Calculated properties

compound	space group	case	method	result	experiment
Co<sub>4</sub>Ga	I4/m	-2.4% biaxial strain in the (001) plane	DFT-PBEsol	density of electronic states g(E) within roughly 0.2 eV on either side of the Fermi level 1.317 states/eV per atom; spin polarization near the Fermi level -64.38 %; maximum site-projected spin moment 1.311 μ_B; MAE (positive for easy axis) 0.136 meV/atom; K<sub>MCA</sub> (> 0 for an easy axis) 2.043 MJ/m³; orbital magnetic moment of the most magnetic element 0.068 μ_B	-
TiRu<sub>6</sub>Al	Pmm2	-	PET-OMat-S (machine-learned potential)	B<sub>0</sub> 220 GPa	-
Li<sub>4</sub>WO<sub>5</sub>	I4	-	DSH	computed bandgap energy 6.40 eV	Li4WO5 (P-1): band gap 4.12 eV (powder, UV-Vis diffuse reflectance)
GeSi<sub>2</sub>	Cmcm	-	DFT-PBEsol	volume per atom 16.8 Å³/atom	-